[GGA-PBEsol] C3 Ge4 Pb3 Si4 [R3m]: density of states within about 0.4 eV of the Fermi energy = 0.277 states/eV per atom
[GGA-PBEsol] Ca1 Cr4 S8 [R-3m], spins alternating (10-10) planes: density of states within about 0.4 eV of the Fermi energy = 0.489 states/eV per atom, highest spin moment of any atom = 2.186 μ_B, energy difference ΔE relative to the ferromagnetically initialised solution = -54.13 meV per Cr atom
[GGA-PBEsol] Ni1 O2 Zn1 [Cm]: density of states within about 0.4 eV of the Fermi energy = 0.554 states/eV per atom, highest spin moment of any atom = 1.203 μ_B
[r²SCAN] O8 Ti1 V2 Zr1 [C222]: density of states within about 0.4 eV of the Fermi energy = 0.401 states/eV per atom, DOS spin polarization near E_F = 99.47 %, highest spin moment of any atom = 1.045 μ_B
[r²SCAN] Ge3N2P2 [Pm]: density of states within about 0.4 eV of the Fermi energy = 0.099 states/eV per atom
[GGA-PBE] Ni3 Pt1 Si4 [Cmc21]: density of states within about 0.4 eV of the Fermi energy = 0.299 states/eV per atom
[GGA-PBEsol] Al1 C1 Mn3 [Pm-3m], spins alternating (111) planes: density of states within about 0.4 eV of the Fermi energy = 0.897 states/eV per atom, highest spin moment of any atom = 1.362 μ_B, energy difference ΔE with respect to the ferromagnetically initialised state = 23.11 meV per Mn atom [experimental value: Al1 C1 Mn3 (perovskite type, Pm-3m): ordered moment = 1.25 μB (for Mn)]
[GGA-PBE] ordered Ta0.375Nb0.625N [P3m1], -2.4% biaxial strain in the (0001) plane: density of states within about 0.4 eV of the Fermi energy = 0.092 states/eV per atom
[LAK] La1 Mg2 Ni9 [R-3m]: density of states within about 0.4 eV of the Fermi energy = 0.778 states/eV per atom
[LDA] Mo3 Re1 S8 [P-6m2], at 2 GPa: density of states within about 0.4 eV of the Fermi energy = 0.250 states/eV per atom
[WC] FeZn13 [C2/m], +4.5% shear strain between [100] and [010]: density of states within about 0.4 eV of the Fermi energy = 0.300 states/eV per atom
[GGA-PBE] Ni1 Si1 W1 [Amm2], +4.5% shear strain between [010] and [100]: density of states within about 0.4 eV of the Fermi energy = 0.613 states/eV per atom, strain-induced change in total energy = 9.057 meV per atom, tangential stress = 5.066 GPa
[GGA-PBEsol] Cd6 S1 Se3 Te2 [P3m1]: density of states within about 0.4 eV of the Fermi energy = 0.197 states/eV per atom, polycrystalline shear modulus in the Voigt-Reuss-Hill approximation = 26.67 GPa, isotropic Young's modulus in the Voigt–Reuss–Hill (VRH) scheme = 70.60 GPa, ν_VRH = 0.324, longitudinal wave velocity of the polycrystalline aggregate = 3.795 km s⁻¹, S-wave velocity of the polycrystalline material = 1.937 km s⁻¹
[r²SCAN] Co3 Y1 [R-3m], -2.4% biaxial strain in the (0001) plane: density of states within about 0.4 eV of the Fermi energy = 1.012 states/eV per atom, DOS spin polarization near E_F = -64.61 %, highest spin moment of any atom = 1.595 μ_B [experimental value: unstrained Co3 Y1 (R-3m): ordered moment = 0.65 μB (for Co, 50 K, neutron powder diffraction)]
[SCAN] Li1 Na5 Se6 [P-62m], at 4.5 GPa (remark: doubtful: the k-mesh, or the interpolation on it, may be too coarse): density of states within about 0.4 eV of the Fermi energy = 0.235 states/eV per atom
[rVV10] S4 Sn1 V1 [P2/m] (remark: not the ground state): density of states within about 0.4 eV of the Fermi energy = 0.516 states/eV per atom, highest spin moment of any atom = 0.865 μ_B
[GGA-PBEsol] Fe9Pt2Ni [P4/mmm]: density of states within about 0.4 eV of the Fermi energy = 0.954 states/eV per atom, DOS spin polarization near E_F = -53.29 %, highest spin moment of any atom = 2.819 μ_B
[GGA-PBE] W3O8 [Cmmm], -0.75% biaxial strain in the (001) plane: density of states within about 0.4 eV of the Fermi energy = 0.315 states/eV per atom, strain-induced change in total energy = 3.091 meV per atom, average in-plane stress (tensile positive) = -5.469 GPa
[PBE+D3(BJ)] Sn2W2S7Se [P3m1]: density of states within about 0.4 eV of the Fermi energy = 0.174 states/eV per atom
[GGA-PBE] Nb1 Si8 Ti3 [Pmm2], +1% uniaxial strain along [100] (remark: doubtful: the average over energy may be far from the value at the Fermi level itself, and can even change the other way): density of states within about 0.4 eV of the Fermi energy = 0.335 states/eV per atom
[GGA-PBE] Al1 As4 Ga3 N8 [P-4], on the lattice of In4Ga3AlN8: density of states within about 0.4 eV of the Fermi energy = 0.203 states/eV per atom
[PBE+D3(BJ)] Ca2 Cd1 H8 Sn1 [P4mm]: density of states within about 0.4 eV of the Fermi energy = 0.064 states/eV per atom
[GGA-PBEsol] C2 Ge4 Si5 Sn1 [Pm], -1.5% biaxial strain in the (001) plane: density of states within about 0.4 eV of the Fermi energy = 0.204 states/eV per atom, average in-plane stress (tensile positive) = -2.892 GPa
[GGA-PBEsol] SrHfCo2Ga10 [Pmmm]: density of states within about 0.4 eV of the Fermi energy = 0.310 states/eV per atom
[r²SCAN] Al5 C6 Zr1 [C2/m], +4.5% shear strain between [010] and [001]: density of states within about 0.4 eV of the Fermi energy = 0.497 states/eV per atom, strain-induced change in total energy = 4.011 meV per atom, tangential stress = 2.778 GPa
[r²SCAN] Ge3Si2C7 [Cm], -1.2% biaxial strain in the (100) plane: density of states within about 0.4 eV of the Fermi energy = 0.152 states/eV per atom
[GGA-PBEsol] C6 Si1 Ta5 V2 [R3m], +3% biaxial strain in the (0001) plane: density of states within about 0.4 eV of the Fermi energy = 0.482 states/eV per atom, strain-induced change in total energy = 31.19 meV per atom, average in-plane stress (tensile positive) = 14.13 GPa
[GGA-PBE] Hf1 Nb1 O8 Ta1 Zr1 [Cmm2] (remark: doubtful): density of states within about 0.4 eV of the Fermi energy = 0.504 states/eV per atom
[LDA] Re1 S7 Te1 W3 [P3m1]: density of states within about 0.4 eV of the Fermi energy = 0.158 states/eV per atom
[GGA-PBE] ordered Ag2Sb0.25As0.75 [Amm2], on the lattice of Cu8SbAs3: density of states within about 0.4 eV of the Fermi energy = 0.274 states/eV per atom
[PBEsol+D3(BJ)] Al1 Ga5 N5 P1 [P3m1], at 4 GPa: density of states within about 0.4 eV of the Fermi energy = 0.052 states/eV per atom
[SCAN] TiHf2NbO8 [Pmmm], +2.4% biaxial strain in the (100) plane (remark: doubtful): density of states within about 0.4 eV of the Fermi energy = 0.207 states/eV per atom